Calculated properties

Al2In2N3P (Cm), ε_[001] = +1.5%, uniaxial
functional: BEEF-vdW
volume: 15.7 Å³/atom

Zr2Co (I4/mcm)
functional: DFT-r2SCAN
volume: 18.4 Å³/atom
experimental value: volume = 18.62 Å³/atom (diffraction)

ZnHgPb2O6 (R3)
functional: HSE12+SOC
volume: 12.9 Å³/atom

magnesium zinc oxide Mg3ZnO4 (Cmmm), pressure: 4 GPa
functional: rigid-ion Morse (force field)
volume: 9.2 Å³/atom

hafnium zirconium molybdenum nitride Hf2Zr3MoN6 (P-62m)
functional: DFT-PBEsol
volume: 11.3 Å³/atom

Eu2O2S (P-3m1)
functional: DFT-PBEsol
volume: 17.0 Å³/atom

Ru2LaSiAs (I4mm), pressure: 4 GPa
functional: r2SCAN+SOC
volume: 17.7 Å³/atom

rubidium potassium palladium carbide RbKPdC2 (P3m1)
functional: DFT-r2SCAN
volume: 25.2 Å³/atom

Sc-Co-Ga compound Sc2Co3Ga (R-3m), ε_[1-100] = +1%, uniaxial
functional: PET-OMat-S (machine-learned potential)
volume: 14.3 Å³/atom

Fr2AsCl5 (I4mm)
functional: DFT-r2SCAN
volume: 36.9 Å³/atom

Sr-Ru-Ga compound Sr2RuGa (R3m), pressure: 4.5 GPa
functional: DFT-r2SCAN
volume: 28.7 Å³/atom

ZnHgSe2 (Cmmm)
functional: vdW-DF3-opt2
volume: 27.6 Å³/atom

Mg3Pt2Cu (Cmmm)
functional: PET-OMat-S (machine-learned potential)
volume: 15.8 Å³/atom

scandium gallium nitride ScGaN2 (R-3m), ε_[0001] = -2%, uniaxial
functional: DFT-r2SCAN
volume: 10.3 Å³/atom

cesium selenide Cs2Se (Fm-3m)
functional: DFT-r2SCAN
volume: 50.3 Å³/atom

sodium lithium arsenide NaLi2As (R3m)
functional: MACE-MPA-0 (machine-learned potential)
volume: 21.7 Å³/atom

Ti4Rh (R-3m)
functional: optB86b-vdW
volume: 15.6 Å³/atom

magnesium zinc oxide MgZnO2 (P4/nmm), ε_[100] = -1.5%, uniaxial
functional: rMS-RPBEl
volume: 9.9 Å³/atom

zinc cadmium selenide ZnCd2Se3 (P3m1), ε_[0001] = -2%, uniaxial
functional: PET-OMAD-S (machine-learned potential)
volume: 26.0 Å³/atom

rubidium gallium fluoride Rb2GaF5 (P4/mmm)
functional: r2SCAN+SOC
volume: 18.7 Å³/atom

PbZr2AsTe2 (P-4m2)
functional: HSE06+D3(BJ)
volume: 22.4 Å³/atom

HF (Cmc2_1), pressure: 1 GPa
functional: rVV10
remark: doubtful: two programs disagree under rVV10
volume: 8.2 Å³/atom

Ca-Mg-Au compound CaMgAu2 (P4/mmm)
functional: r2SCAN+SOC
volume: 20.3 Å³/atom

BaYTe2 (P4/mmm)
functional: DFT-PBEsol
volume: 34.1 Å³/atom

Pd3Au (Pmm2)
functional: optB88-vdW
volume: 16.0 Å³/atom

calcium lanthanum nickel silicide CaLaNi2Si4 (Amm2)
functional: OFR2
volume: 17.1 Å³/atom

Mg-La-Zn-In compound MgLaZnIn (F-43m)
functional: r2SCAN+SOC
volume: 24.5 Å³/atom

Ta-Ir-Co compound Ta2IrCo5 (Amm2)
functional: PET-OMat-S (machine-learned potential)
volume: 12.6 Å³/atom

LuSbBr6 (C2)
functional: HSE06+D3
volume: 35.5 Å³/atom

Cu2Ba2SSe2 (C2/m)
functional: DFT-r2SCAN
volume: 24.5 Å³/atom

Co2SnGe2 (P-3m1)
functional: SevenNet-l3i5 (machine-learned potential)
volume: 15.8 Å³/atom

AlB2-type VB2 (P6/mmm)
functional: DFT-PBEsol
volume: 7.7 Å³/atom
experimental value: volume = 7.93 Å³/atom (295 K, diffraction)